- Ti3Cu4 (I4/mmm), +0.75% uniaxial strain along [110]: GGA-PBEsol a-axis lattice constant 3.109 angstrom, lattice constant c 19.51 angstrom, ρ<sub>calc</sub> 7.004 g/cc, avg. NN distance r<sub>NN</sub> 2.558 angstrom, shortest bond length from Ti to its first coordination sphere 2.583 angstrom, longest Ti bond length in the first coordination shell 3.109 angstrom; vs expt.: unstrained Ti3Cu4 (tetragonal, I4/mmm): a = 3.13, c = 19.94 Å
- Al<sub>4</sub>Se<sub>3</sub>S<sub>2</sub> (C2/m): PET-OMat-S (machine-learned potential) (remark: without LO-TO splitting) top zone-centre optical mode 359 cm⁻¹
- Cd2Zn2Se3Te (P3m1): Stillinger-Weber (force field) B<sub>0</sub> 60 GPa
- MgSnCSe (Pmm2): MACE-MPA-0 (machine-learned potential) relative energy vs. I212121 ordering 33.51 meV/atom
- Ba<sub>3</sub>CaRu<sub>2</sub>Se<sub>9</sub> (P-3m1): SCAN N(E) within ~0.4 eV of E<sub>F</sub> 0.800 states/eV per atom
- Sc<sub>3</sub>S (Cmcm): GGA-PBEsol N(E) within ~0.2 eV of E<sub>F</sub> 0.938 states/eV per atom
- Mn<sub>2</sub>GeBr<sub>6</sub> (P-31m), P-31m configuration, 33% heteroatomic pairs: DFT-LDA maximum spin magnetic moment on a single atom 4.285 μ_B
- fcc argon (Fm-3m): rVV10 electron band mass 0.53 mₑ; vs expt.: electron mass 0.5 m_e (solid, from Wannier series of Xe impurity, impurity exciton spectra)
- PuNi<sub>5</sub> (P6/mmm): mBEEF N(E) within ~0.2 eV of E<sub>F</sub> 1.891 states/eV per atom, electron spin polarization in an energy window around E<sub>F</sub> 46.56 %, maximum spin magnetic moment on a single atom 4.926 μ_B
- RaSrSTe (R3m): r2SCAN meta-GGA B<sub>0</sub> 37 GPa
- CdS (R3m), -1.5% uniaxial strain along [1-100]: DFT-LDA cell volume per atom 23.6 Å³ per atom; vs expt.: unstrained CdS (F-43m): volume 24.81 Å³/atom (diffraction)
- Ca2ScAgS4 (P2/m): HSE06 hybrid DFT shortest bond length from Ca to its first coordination sphere 2.740 angstrom, longest Ca bond length in the first coordination shell 2.917 angstrom
- Ba<sub>2</sub>CN<sub>2</sub>H<sub>2</sub> (P-3m1): RPA@r2SCAN E<sub>f</sub> -0.72 eV atom⁻¹
- CoAg2Sn4 (C2/m): PET-OMat-S (machine-learned potential) cell volume per atom 21.7 Å³ per atom
- Mg<sub>3</sub>La<sub>3</sub>RuPd<sub>2</sub> (P-62m): N12 cell volume per atom 23.1 Å³ per atom
- Fe<sub>3</sub>Ni (Immm), at 2 GPa: GGA-PBEsol N(E) within ~0.2 eV of E<sub>F</sub> 1.101 states/eV per atom, mean magnitude of the group velocity on the Fermi surface 2.537 10⁵ m/s, electron spin polarization in an energy window around E<sub>F</sub> -43.88 %, maximum spin magnetic moment on a single atom 2.533 μ_B